DFT results

rhombohedral Ge2STe in R-3m was studied in GGA-PBEsol, where its atomic volume equals 22 Å^3/atom.
Within PET-OMAD-S (machine-learned potential), Al2PAs in P-4m2 is found to have an atomic volume of 22 Å^3/atom.
Within EAM (force field), hexagonal Al7Mg in P-6m2 is found to have an atomic volume of 17 Å^3/atom.
beta-brass (ZnCu) in Pm-3m (at 8 GPa) was studied in GGA-PBEsol, where its atomic volume equals 12 Å^3/atom. In the lab, ZnCu (Pm-3m) at ambient pressure shows a volume of 12.77 Å³/atom (diffraction).